DFT (PBEsol) gives Cd2ZnSe3 (#156) (-1.5% equibiaxial strain in (11-20)) a perpendicular strain ε⊥ along the (11-20) normal of 1.711 %. DFT (r2SCAN) predicts that scheelite-type AgTcO4 (+3% strain along [001], no Poisson relaxation) has a calculated bandgap of 1.8 eV. DFT (r2SCAN) gives fluorite-type CoSi2 (Fm-3m) (remark: without LO-TO splitting) a top zone-centre optical mode of 348 cm-1. SevenNet-0 (machine-learned potential) predicts that B2 MgAg has a volume of 19 Å^3/atom. In the lab, MgAg (Pm-3m) shows a volume of 17.64 Å³/atom (diffraction). AM05 predicts that BaPO3 (P21/c) (remark: doubtful) has an electron band mass of 4.20 m_e. HSE06@PBE gives a nanosheet of ZrS2 a CBM depth below vacuum of 5.5 eV. GFN1-xTB (tight binding) gives Ti3SiO8 (#12) ((001) plane strained biaxially by +2%, remaining dimensions unchanged) a calculated direct band gap of 1.445 eV. PBEsol+D3 predicts that wurtzite AlN (P63mc) (-1.6% uniaxial strain along [0001]) has an electron band mass of 0.38 m_e. DFT (r2SCAN) predicts that InH2F (P4/mmm) (+1.5% uniaxial strain along [001], other dimensions held) has a mean density of states in a window of roughly ±0.2 eV centred on EF of 0.059 states/eV per atom, a strain energy of 2.178 meV atom⁻¹ and a uniaxial stress (tension positive) of 3.395 GPa. PET-MAD-S 1.6 (machine-learned potential) gives LaIr3Si2 (#191) (-2% equibiaxial strain in (0001)) a volume of 16 Å^3/atom. DFT (PBEsol) gives Pb2ZrTiO6 (P4mm) (-3% biaxial strain in the (001) plane, other dimensions held) (remark: doubtful) an electron band mass of 0.76 m_e. HSE06@PBE predicts that 3C-SiC (shear strain of +3% between the [001] and [110] directions) has a calculated direct band gap of 5.530 eV. In the lab, unstrained SiC (3C, F-43m) shows a smallest direct gap of 6.0 eV (298 K). PBE+U predicts that MoV3O8 (Cm) (at 6 GPa) has a mean density of states in a window of roughly ±0.4 eV centred on EF of 0.309 states/eV per atom. PET-MAD-S 1.6 (machine-learned potential) gives ordered Ge0.5Sn0.5S0.5Se0.5 (#160) (4 GPa) a volume of 22 Å^3/atom. PET-MAD-S 1.6 (machine-learned potential) gives ordered W0.5Mo0.5Se3 (#123) a GH of 25.04 GPa, a Hill Young's modulus EH of 67.70 GPa, an elastic tensor component C11 of 172.8 GPa, an elastic tensor component C12 of 26.97 GPa, an elastic tensor component C13 of 28.29 GPa and an elastic tensor component C33 of 172.1 GPa. PET-OMAD-S (machine-learned potential) gives α-quartz SiO2 (#152) (+2.25% equibiaxial strain in (0001)) a wavenumber of the lowest-lying optical phonon at the Brillouin zone centre (negative if imaginary) of 108.3 cm-1.